Crystal; Space group; System; experiment; Method; Result
Ti2NiAl5Si2; I4/mmm, #139; nonmagnetic calculation; -; DFT (r2SCAN); K0 129 GPa
Li2Mn2OTe2; P21/m, #11; -; -; DFT (r2SCAN); calculated energy gap 1.39 eV
MgHfOsSn; F-43m; -; -; hybrid DFT (HSE06); calculated energy gap 0.99 eV
SrLaCuFeO5; Pmm2, #25; -; -; r2SCAN+U; "maximum local moment m_max 3.76 μB; spontaneous magnetization 0.00 T; ferromagnetic stabilization energy relative to the lowest competing magnetic order -326 meV per magnetic atom"
Li3Fe2PdF12; P21/c; -; -; r2SCAN+U; "density ρ 3.88 g/cm³; decomposition energy (negative if stable) 11 meV per atom"
antiperovskite Fe3SnN; Pm-3m; -; -; DFT-PBE; magnetization M 1.03 μB/atom
SrPdSi; P213, #198; -; -; DFT-PBE; "density ρ 5.22 g/cm³; decomposition energy (negative if stable) -69 meV per atom; cohesion energy 4.05 eV atom⁻¹; density of states at the Fermi level 0.22 per eV per atom"
Cu2Al3(01-12); P-3m1, #164; -; -; DFT (r2SCAN); surface energy γ 1.09 J m-2
Cs3CoO3F; P21/m, #11; -; -; r2SCAN+rVV10; average volume per atom 23.3 Å^3/atom
CuIrO4; Cmmm, #65; -; -; DFT (r2SCAN); magnetization M 0.00 μB/atom
thallium antimony ditelluride; R-3m, #166; -; -; r2SCAN+rVV10; average volume per atom 33.7 Å^3/atom
NaSrBi; P-62m, #189; -; -; DFT-PBE; "density ρ 5.18 g/cm³; decomposition energy (negative if stable) -73 meV per atom; cohesion energy 2.49 eV atom⁻¹"
AgCl3; C2; -; -; DFT-PBE; magnetization M 0.00 μB/atom
La2TeI2; P-3m1; -; -; r2SCAN+rVV10; exfoliation energy per unit area 12.5 meV/Å^2
Ag2Ca(CO3)2; R-3; -; -; DFT (r2SCAN); E_f -1.54 eV atom⁻¹
Ti4Cu2P3; Amm2, #38; -; -; DFT (r2SCAN); magnetization M 0.00 μB/atom
LiTaO2; P63/mmc, #194; -; -; DFT-PBE; "density ρ 9.39 g/cm³; cohesion energy 6.36 eV atom⁻¹"
LiMnMo2ReO11; P3, #143; -; -; r2SCAN+U; calculated energy gap 2.90 eV
Sr2NbMoO6; P4/mbm, #127; -; -; DFT (r2SCAN); magnetization M 0.00 μB/atom
CdGaAlTe4; C2221; -; -; hybrid DFT (HSE06); calculated minimum direct band gap 1.54 eV
CuBr2; C2/m; -; formation enthalpy = -33.8 kcal/mol (298 K); HSE06+D3; E_f -0.40 eV atom⁻¹
scheelite-type barium tungsten oxide; -; -; bulk modulus = 57 GPa; PBEsol, Reuss's bound at 300 K; Reuss-averaged bulk modulus at 300 K (PBEsol) 58.9 GPa
Rb2C2; P-62m; -; -; DFT (r2SCAN); magnetization M 0.00 μB/atom
hexagonal cadmium(II) telluride; -; -; CdTe (P63mc): band gap = 1.47 eV (film, UV-Vis absorption); HSE06 with spin-orbit coupling; "Eg (HSE06+SOC) 1.31 eV; valence-band-edge spin splitting calculated with HSE06 0.000 meV; Rashba parameter at the valence band maximum (HSE06) 0.00 eV Å; spin splitting at the bottom of the conduction band with the HSE06 hybrid functional 0.000 meV; Rashba parameter at the conduction band minimum (HSE06) 0.11 eV Å; HSE06 single-axis weight of the spin polarisation at the bottom of the conduction band 50 %"
vanadium phosphorus trisulfide; P-31m, #162; orbitals: P S V; -; r2SCAN+rVV10; "calculated difference between the minimum direct gap and the fundamental band gap of the freestanding monolayer 0.24 eV; IP of the freestanding monolayer 5.44 eV; vacuum level offset ΔE_vac between the two sides of an isolated layer 0.00 eV; calculated band gap increase from bulk to freestanding monolayer 0.37 eV; net magnetic moment per unit area of a freestanding monolayer 0 μB per nm²"
NaVW2O8; P2, #3; -; -; r2SCAN+U; "density ρ 6.92 g/cm³; decomposition energy (negative if stable) 13 meV per atom"
V(HF2)F2; C2/m; -; -; DFT (r2SCAN); average volume per atom 12.6 Å^3/atom
rhombohedral K2Sn2O3; -; -; -; DFT (r2SCAN); E_f -1.59 eV atom⁻¹
Th4Pa3Re3; P63mc; -; -; DFT (r2SCAN); "density ρ 14.02 g/cm³; decomposition energy (negative if stable) 50 meV per atom; cohesion energy 6.59 eV atom⁻¹; density of states at the Fermi level 1.10 per eV per atom"
PtI2; I41/a; -; PtI2 (P21/c): density = 7.65 g/cm³; HSE06+D3; "calculated minimum direct band gap 2.16 eV; density ρ 8.21 g/cm³"
LaMnCoGe2; P4/nmm, #129; -; -; DFT (r2SCAN); average volume per atom 18.5 Å^3/atom
PdAs3; Im-3; -; -; DFT (r2SCAN); "density ρ 6.69 g/cm³; decomposition energy (negative if stable) 49 meV per atom; cohesion energy 3.39 eV atom⁻¹; density of states at the Fermi level 0.55 per eV per atom"